Calculated properties

formula  space group  case  method  remark  result  lab value
KBaSb  F-43m  -  PET-MAD-S 1.6+D3(BJ) (machine-learned potential)  -  min. optical phonon freq. at Γ (imag. as negative) 97.52 1/cm  -
tetragonal Hf4Ni4TlInSb2  I-4  -  hybrid DFT (HSE06)  -  computed energy band gap 0.42 eV  -
tetragonal Zn4NiCuGa2  P4/mmm  -  SevenNet-l3i5 (machine-learned potential)  -  cell volume per atom 14.3 Å³ per atom  -
orthorhombic LiCuAlGaSe4  Aem2  -  DFT (PBEsol)  -  electron effective mass m* 0.13 m_0  -
monoclinic C4H4N8O2  P2_1/c  at 6 GPa  rVV10  without LO-TO splitting  highest Γ-point phonon frequency 3250 1/cm  -
tetragonal Ta2Mn4GeSi  P4/mmm  -  PET-OMat-S (machine-learned potential)  -  elastic modulus C44 78.29 GPa; Poisson's ratio from the Hill-averaged bulk and shear moduli 0.315; longitudinal acoustic velocity (polycrystalline average) 5.671 km s⁻¹; speed of sound (shear waves, polycrystal) 2.945 km s⁻¹; elastic Debye temperature θD 415.6 K  -
rhombohedral barium stannate (BaSnO3)  R-3  at 20 GPa  BLYP+D3  -  cell volume per atom 14.3 Å³ per atom  BaSnO3 (Pm-3m) at ambient pressure: volume 13.87 Å³/atom (diffraction)
tetragonal MnRh2Al  P4/mmm  -  vdW-DF2  doubtful: it includes the strain energy of another functional's geometry  formation energy from the elements -0.61 eV/atom  -